First-principles data

Q: What does hybrid DFT (HSE06) give for strontium yttrium oxide (SrY₂O₄) (#227)?
A: The shear modulus (Hill average) is 43.76 GPa, the Young's modulus (Hill average) is 116.7 GPa, the elastic constant C11 is 153.6 GPa, the elastic constant C12 is 98.67 GPa, the elastic constant C44 is 59.83 GPa and the Poisson's ratio (Hill average) is 0.334.
Experiment gives SrY2O4 (Pnma) a shear modulus of 64 GPa (polycrystal, 99% dense, ultrasonic pulse-echo). Experiment gives SrY2O4 (orthorhombic, Pnma) a Young's modulus of 162 GPa.

Task: estimate the MACE-MPA-0 (machine-learned potential) result for Y₃NiZn₂ (#10).
Answer: shear modulus (Hill average) 29.79 GPa, Young's modulus (Hill average) 77.03 GPa, Poisson's ratio (Hill average) 0.293, longitudinal speed of sound in a polycrystal 4.175 km/s, transverse speed of sound in a polycrystal 2.259 km/s and elastic Debye temperature 269.4 K

Task: estimate the PET-OMat-S (machine-learned potential) result for Sr₂Te₃Se₃ (#8).
Answer: shear modulus (Hill average) 8.80 GPa, Young's modulus (Hill average) 24.04 GPa, highest zone-centre vibration of the computed cell 189.9 cm⁻¹, energy of mixing from SrTe3 and SrSe3 in the P-421m structure -43.77 meV/atom, Poisson's ratio (Hill average) 0.365 and longitudinal speed of sound in a polycrystal 2.724 km/s

Q: What does PET-OMat-S (machine-learned potential) give for PdAu₂Ag₅ (#55)?
A: The shear modulus (Hill average) is 26.91 GPa, the Young's modulus (Hill average) is 74.34 GPa and the Poisson's ratio (Hill average) is 0.381.

Q: What does PET-OMat-S (machine-learned potential) give for Li6NCl3 (P-3m1)?
A: The shear modulus (Hill average) is 25.76 GPa, the Young's modulus (Hill average) is 62.93 GPa, the elastic constant C11 is 77.56 GPa, the elastic constant C12 is 24.52 GPa, the elastic constant C13 is 15.82 GPa and the elastic constant C33 is 72.73 GPa.

Task: estimate the DFT (PBEsol) result for FrOsF₆ (#148).
Answer: shear modulus (Hill average) 5.18 GPa, Young's modulus (Hill average) 12.88 GPa, elastic constant C11 17.03 GPa, elastic constant C12 3.04 GPa, elastic constant C13 3.05 GPa and elastic constant C33 23.98 GPa

Task: estimate the PET-OMat-S (machine-learned potential) result for ZrTiSb₂ (#4).
Answer: shear modulus (Hill average) 51.19 GPa, Young's modulus (Hill average) 131.7 GPa, Poisson's ratio (Hill average) 0.286, longitudinal speed of sound in a polycrystal 4.807 km/s, transverse speed of sound in a polycrystal 2.631 km/s and elastic Debye temperature 314.2 K

Task: estimate the PET-OMat-S (machine-learned potential) result for Sc₂Ag₂Al (#65).
Answer: shear modulus (Hill average) 30.10 GPa, Young's modulus (Hill average) 79.96 GPa, Poisson's ratio (Hill average) 0.329, longitudinal speed of sound in a polycrystal 4.568 km/s, transverse speed of sound in a polycrystal 2.308 km/s and elastic Debye temperature 286.0 K